First-principles data

r2SCAN run on hexagonal Gd2O3 (P-3m1), +2.4% uniaxial strain along [0001], other dimensions held finished: largest spin moment on one atom = 6.754 μB
PBE run on Pb2LaTaO6 (R-3) finished: density = 8.656 g/cm³, mean distance to the nearest neighbour = 2.175 Å, lattice constant a = 6.222 Å, lattice constant c = 14.25 Å, mean distance from the Pb site to its 3 nearest neighbours = 2.593 Å
SCAN run on ZrSnSe4 (Cmmm) (remark: doubtful: it includes the strain energy of another functional's geometry) finished: formation energy = -0.8 eV/atom
PBE+U run on Na2MnVO4 (C2/m) finished: formation energy = -2.2 eV/atom
PBE run on cubic perovskite RbCdCl₃, in the unit cell of CsCdCl₃ finished: bulk modulus = 27 GPa
LDA run on O6 Sn1 Sr2 Ti1 (Pmm2, no. 25) (remark: doubtful: it includes the strain energy of another functional's geometry) finished: formation energy = -3.1 eV/atom
PBEsol run on Al4 As1 P3 (Amm2, no. 38), in the unit cell of Ga₄P₃As finished: elastic Debye temperature = 482.9 K
PBE+U run on Fe4 Mg1 Mn1 O8 (F4̄3m, no. 216) finished: volume = 11 Å³/atom
GFN1-xTB (tight binding) run on S5 Te1 W3, two-dimensional crystal, strained +1.5% along both in-plane axes finished: energy relative to the unstrained cell = 5.104 meV/atom, mean in-plane stress, positive in tension = 1.756 N/m
PBE run on B1 N1, two-dimensional crystal, uniaxial ε = -1.2% along the shortest lattice translation finished: calculated band gap = 4.6 eV
LDA run on Se1 Te1 Zn2 (R3̄m, no. 166) finished: formation energy = -0.3 eV/atom
PBE run on Fe5 In1 Y5 (Cmcm, no. 63) finished: calculated gap between filled and empty bands at the mesh's k-points, which can be wider than the band gap (0 if under 0.1 eV) = 0.00 eV
PBE run on Al6 Ni3 Pt1 Rh2 (Pmm2, no. 25), (100) plane strained biaxially by +1.5% finished: density of states within about 0.4 eV of the Fermi level = 0.428 states/eV per atom
PBE run on Cl6 Cs1 Pt1 Rb1 (F4̄3m, no. 216), at 3 gigapascals finished: volume = 26 Å³/atom
PBEsol run on cubic diamond (C), [110]–[001] shear strain: +1.8% finished: energy relative to the unstrained cell = 3.273 meV/atom, shear stress = 10.38 GPa
mBJ run on perovskite MgGeO3 (Pnma) finished: electron effective mass = 0.46 m_e
PBE run on C1 In2 Te1 (R3̄m, no. 166), at 1 gigapascals finished: volume = 21 Å³/atom
PBE run on Nb1 O10 Ta3 (Pmm2, no. 25) finished: lattice constant a = 3.857 Å, lattice constant b = 7.421 Å, lattice constant c = 6.234 Å, density = 7.404 g/cm³, mean distance to the nearest neighbour = 1.940 Å, shortest distance from Ta to its first shell of neighbours = 1.922 Å
LDA run on Ga2 Ge1 Te4 (I4̄m2, no. 119) (remark: doubtful: it includes the strain energy of another functional's geometry) finished: formation energy = -0.1 eV/atom
PBE run on O6 Te1 W1 (P2₁/c, no. 14) finished: energy relative to the P4mm structure = -66.30 meV/atom
PBEsol run on Cr1 Ge1 Te3, two-dimensional crystal, strained +2.4% along both in-plane axes finished: magnetic moment = 0.6 μB/atom
PBEsol run on Cl1 In1 (Cmcm, no. 63), -1.2% uniaxial deformation along [010] finished: volume = 27 Å³/atom [observed: unstrained Cl1 In1 (P213): volume = 29.56 Å³/atom (diffraction)]
MACE-MPA-0 (machine-learned potential) run on N8 Nb7 Zr1 (Pmmm, no. 47) finished: formation energy = -1.0 eV/atom
LDA run on Bi1 Br6 In1, two-dimensional crystal, strained +2.4% along both in-plane axes finished: ionization potential = 7.0 eV
rigid-ion Morse (force field) run on fluorite-type SnO₂ finished: volume = 11 Å³/atom [observed: SnO2 (P42/mnm): volume = 11.97 Å³/atom (diffraction)]
PBEsol run on B2 AlRh (Pm-3m) finished: bulk modulus = 209 GPa
PBEsol run on Cu2 Hf1 S4 Zn1 (I4̄, no. 82), +2% uniaxial deformation along [110] finished: calculated band gap = 1.3 eV
RPBE run on Mo1 Nb2 O8 W1 (C2/m, no. 12), (100) plane strained biaxially by +2.4%, remaining dimensions unchanged finished: density of states within about 0.4 eV of the Fermi level = 0.451 states/eV per atom, spin polarisation near the Fermi level = -7.29 %, largest spin moment on one atom = 1.184 μB
PET-OMAD-S (machine-learned potential) run on WTiO4 (Pnc2), -1.6% uniaxial strain along [100] finished: volume = 11 Å³/atom
PBEsol run on Al1 Bi2 O6 Ti1 (R3, no. 146) finished: volume = 12 Å³/atom
EAM (force field) run on Au1 Cu4 Pd3 (Pmm2, no. 25), -3% uniaxial deformation along [001] finished: volume = 14 Å³/atom
PBE run on Ga2 N1 P1 (P4̄m2, no. 115) finished: volume = 16 Å³/atom